Formula  Space group  Functional  Average volume per atom [Å³ per atom]  experiment
fluorite TiO2  Fm-3m  PET-OMAD-S (machine-learned potential)  9.1  TiO2 (P42/mnm): volume = 10.40 Å³/atom (diffraction)